Computed values

Compound  Space group  Case  Functional  Remark  Result  experimental value
Ru2Ni  #129  -  r2SCAN meta-GGA  -  density of states within about 0.2 eV of the Fermi level 1.217 states/eV per atom  -
Li2Fe2PAs  #99  -  DFT-LDA  -  density of states within about 0.2 eV of the Fermi level 0.564 states/eV per atom  -
Sc4RuZnGa2  #166  -2.25% strain applied along the [0001] axis  DFT (PBE)  -  density of states within about 0.2 eV of the Fermi level 0.480 states/eV per atom  -
eta-AuSn4  Ccce  -  DFT (PBE)  doubtful  density of states within about 0.2 eV of the Fermi level 0.414 states/eV per atom  -
Ag3As  #221  -  DFT (PBEsol)  -  density of states within about 0.2 eV of the Fermi level 0.301 states/eV per atom; shear modulus (Hill average) 29.36 GPa; Young's modulus (Hill average) 81.09 GPa; elastic constant C11 141.2 GPa; elastic constant C12 99.63 GPa; elastic constant C44 36.99 GPa  -
B2 ThAs  -  -  r2SCAN meta-GGA  -  density of states within about 0.2 eV of the Fermi level 0.785 states/eV per atom; mean Fermi velocity 4.806 10⁵ m/s  -
IrPtSi2  #31  -  WC  -  density of states within about 0.2 eV of the Fermi level 0.135 states/eV per atom  -
rock-salt NbC  -  lattice fixed to that of NbN  r2SCAN meta-GGA  -  density of states within about 0.2 eV of the Fermi level 0.334 states/eV per atom; mean Fermi velocity 8.770 10⁵ m/s; shear modulus (Hill average) 238.0 GPa; Young's modulus (Hill average) 590.4 GPa; elastic constant C11 825.8 GPa; elastic constant C12 155.1 GPa  unstrained NbC (Fm-3m): shear modulus 167 GPa (average shear modulus), Young's modulus 488 GPa (room-temperature experiment of Brown et al. 1966); unstrained NbC (rock salt, Fm-3m): C11 620 GPa (single crystal), C12 200 GPa (single crystal)
NiAs-type MoN  #194  +2.25% (0001) biaxial strain  DFT (PBE)  -  density of states within about 0.2 eV of the Fermi level 0.487 states/eV per atom; mean Fermi velocity 6.522 10⁵ m/s; energy relative to the unstrained cell 18.99 meV/atom; mean in-plane stress, positive in tension 13.46 GPa  -
Ru3Co  #187  -  DFT (PBE)  -  density of states within about 0.2 eV of the Fermi level 0.887 states/eV per atom; mean Fermi velocity 4.750 10⁵ m/s; spin polarisation near the Fermi level -12.68 %; largest spin moment on one atom 1.219 μB  -
Cs2NaCoF6  #225  -1.5% strain applied along the [111] axis  DFT (PBEsol)  doubtful: the average over energy may be far from the value at the Fermi level itself, and can even change the other way  density of states within about 0.2 eV of the Fermi level 0.746 states/eV per atom  -
HfMoN2  #156  -  r2SCAN meta-GGA  -  density of states within about 0.2 eV of the Fermi level 0.478 states/eV per atom  -
ordered TiS1.5Se0.5  #156  -  DFT (PBEsol)  doubtful  density of states within about 0.2 eV of the Fermi level 0.332 states/eV per atom  -
MnNi  #166  lattice fixed to that of MoNi  DFT-LDA  -  density of states within about 0.2 eV of the Fermi level 1.754 states/eV per atom; mean Fermi velocity 2.278 10⁵ m/s; spin polarisation near the Fermi level -13.18 %; largest spin moment on one atom 2.858 μB  -
Heusler MnCo2Si  #225  P = 7.5 GPa  DFT (PBE)  -  density of states within about 0.2 eV of the Fermi level 0.306 states/eV per atom; mean Fermi velocity 5.101 10⁵ m/s; spin polarisation near the Fermi level 99.66 %; largest spin moment on one atom 2.870 μB  MnCo2Si (L21, Fm-3m) at ambient pressure: ordered moment 3.6 μB (for Mn)
Cu3Ti-type Cu3Sn  -  -3% strain applied along the [001] axis  BLYP  -  density of states within about 0.2 eV of the Fermi level 0.277 states/eV per atom; energy relative to the unstrained cell 2.550 meV/atom; uniaxial stress, positive in tension -1.617 GPa  -
Hf2Ti3N5  R-3m  -  PBE+SOC  -  density of states within about 0.2 eV of the Fermi level 0.409 states/eV per atom  -
Mg3CuO4  #12  -  vdW-DF-C09  -  density of states within about 0.2 eV of the Fermi level 0.355 states/eV per atom; spin polarisation near the Fermi level -96.73 %; largest spin moment on one atom 0.556 μB  -
rock-salt ZrC  Fm-3m  +0.8% biaxial strain in the (110) plane  DFT (PBE)  -  density of states within about 0.2 eV of the Fermi level 0.154 states/eV per atom; mean Fermi velocity 5.508 10⁵ m/s  -
TiS2  #164  -  GFN1-xTB (tight binding)  doubtful: it relaxed to a cell whose proportions differ from the given one's by over 8%  density of states within about 0.2 eV of the Fermi level 0.355 states/eV per atom; mean Fermi velocity 0.995 10⁵ m/s  -
L12 AlFe3  Pm-3m  -  WC  -  density of states within about 0.2 eV of the Fermi level 0.661 states/eV per atom; mean Fermi velocity 2.763 10⁵ m/s; spin polarisation near the Fermi level -7.24 %; largest spin moment on one atom 2.251 μB  AlFe3 (DO3, Fm-3m): ordered moment 2.16 μB (for Fe, 298 K, Fe_II site (8 Fe neighbours), spin moment, neutron diffraction)
Pd2CoNiTi2Si2  Pm  -  DFT (PBE)  -  density of states within about 0.2 eV of the Fermi level 0.709 states/eV per atom  -
NaMoSO  #160  +1% (0001) biaxial strain  DFT (PBEsol)  -  density of states within about 0.2 eV of the Fermi level 0.409 states/eV per atom; mean Fermi velocity 4.470 10⁵ m/s; energy relative to the unstrained cell 1.785 meV/atom; mean in-plane stress, positive in tension 2.172 GPa  -
Nb4VN5  #87  -  DFT-LDA  -  density of states within about 0.2 eV of the Fermi level 0.551 states/eV per atom; spin polarisation near the Fermi level 28.29 %; largest spin moment on one atom 1.085 μB  -
NbN  Fm-3m  -  r2SCAN+rVV10  -  density of states within about 0.2 eV of the Fermi level 0.456 states/eV per atom; mean Fermi velocity 8.881 10⁵ m/s  -
BaSrNbZrO6  #47  lattice fixed to that of BaSrNbTiO6  optB88-vdW  -  density of states within about 0.2 eV of the Fermi level 0.220 states/eV per atom  -
NbWSe2Te2  #156  under biaxial strain of +3% in the (0001) plane, other dimensions fixed  DFT-LDA  -  density of states within about 0.2 eV of the Fermi level 0.570 states/eV per atom  -
Nb3VC2N2  Cm  -  LAK  -  density of states within about 0.2 eV of the Fermi level 0.523 states/eV per atom  -
Cu2MgSnS4  #164  -  DFT (PBE)  -  density of states within about 0.2 eV of the Fermi level 0.645 states/eV per atom  -
ordered Al0.75In0.25P  #221  -  DFT-LDA  -  density of states within about 0.2 eV of the Fermi level 0.444 states/eV per atom  -
Ru2CoNiAl4  #65  -2% (001) biaxial strain  r2SCAN meta-GGA  -  density of states within about 0.2 eV of the Fermi level 0.441 states/eV per atom; energy relative to the unstrained cell 12.01 meV/atom; mean in-plane stress, positive in tension -7.633 GPa  -
RuNi2  Amm2  -  DFT-LDA  -  density of states within about 0.2 eV of the Fermi level 1.468 states/eV per atom  -